Formula & Symmetry & Case & Functional & Volume [A^3/atom] & measured \\
\hline
Rb2CaH4 & I4/mmm & - & r²SCAN & 21.3 & volume = 21.43 Å³/atom (diffraction) \\
BaPdHfS3 & Ama2 & - & r²SCAN & 21.9 & - \\
SnS2O6F2 & P21/c & - & r2SCAN+rVV10 & 14.1 & volume = 14.92 Å³/atom (diffraction) \\
LiMg$_2$In$_2$ & No. 63 & non-spin-polarized & r²SCAN & 21.5 & - \\
Zr$_3$Pt & No. 223 & - & LDA & 19.1 & - \\
tetragonal Nb$_5$Ge$_3$ & - & - & r²SCAN & 16.7 & - \\
rock-salt TiC & Fm-3m & - & r2SCAN+rVV10 & 10.1 & volume = 10.13 Å³/atom (diffraction) \\
Li$_5$AsO$_5$ & No. 12 & - & r²SCAN & 8.6 & - \\
Ge(NH$_2$)$_2$ & No. 4 & - & r2SCAN+rVV10 & 9.5 & - \\
PdTeSe & No. 156 & - & r²SCAN & 22.5 & - \\
CsNaLi$_3$Cl$_5$ & No. 6 & - & r²SCAN & 24.5 & - \\
NbWB$_4$ & No. 191 & - & r²SCAN & 9.0 & - \\